Calculated properties

compound; symmetry; system; method; remark; result; experimental value
tetragonal Zr2TiSi2; P4/mbm, no. 127; substitutional vanadium impurity at the Ti site, 1 in 6; DFT-LDA; doubtful: it includes the strain energy of another functional's geometry; substitution energy 0.56 eV; -
trigonal ordered Sc0.25In0.375Ga0.375N; P3m1, no. 156; V_{In}⁰ (site 3 of 3), 48-atom cell; hybrid DFT (HSE06); -; "mean outward shift of the defect site's first shell of neighbours 0.161 Å; largest shift of a host atom 0.202 Å"; -
orthorhombic MgCuSnS4; Imma, no. 74; Zn_{Mg}, 1 in 4; DFT (PBEsol); -; density of states within about 0.4 eV of the Fermi level 0.605 states/eV per atom; -
tetragonal Mg2ScPd3; P4/mmm, no. 123; H_{i}⁰, 24-atom cell, from the pure elements; PET-OMat-S (machine-learned potential); -; defect formation energy -0.13 eV; -
monoclinic Y2NiGe; P21/m, no. 11; (010)-oriented surface, 8.2 Å film; DFT (r2SCAN); -; density of states within about 0.2 eV of the Fermi level 0.414 states/eV per atom; -
4H-lead iodide; -; two-dimensional structure, 4 layers; rev-vdW-DF2; -; calculated band gap 2.22 eV; PbI2 (P63mc): optical gap = 2.58 eV (nanostructure, 3 layers, 3 nm, 4 K, exciton photoluminescence peak wavelength)
trigonal molybdenum mononitride (MoN); P3m1, no. 156; Si_{Mo}, 1 in 18; DFT (r2SCAN); -; density of states within about 0.4 eV of the Fermi level 0.507 states/eV per atom; -
rhombohedral ordered In0.5Al0.5P0.5Sb0.5; R3m, no. 160; (11-20)-oriented surface, 10.5 Å film; DFT-LDA; -; ionization energy 4.91 eV; -
tetragonal ordered In0.5Ga0.375Al0.125Se; P-42m, no. 111; Cd_{In}, 1 in 8; r²SCAN+rVV10; -; density of states within about 0.4 eV of the Fermi level 0.102 states/eV per atom; -
BaBrI; P-62m; -; AM05; -; calculated band gap 3.67 eV; BaBrI (Pnma): band gap = 5.58 eV (measured exciton peak)
tetragonal manganese monoboride (MnB); I41/amd, no. 141; Ti_{Mn}, 1 in 16; PBEsol+DMFT; -; "largest lasting moment of a d shell in the paramagnet 1.386 μB; largest instantaneous moment of a d shell 2.291 μB"; -
hexagonal zirconium monophosphide; P63/mmc, no. 194; -; DFT-LDA; -; density of states within about 0.4 eV of the Fermi level 0.311 states/eV per atom; -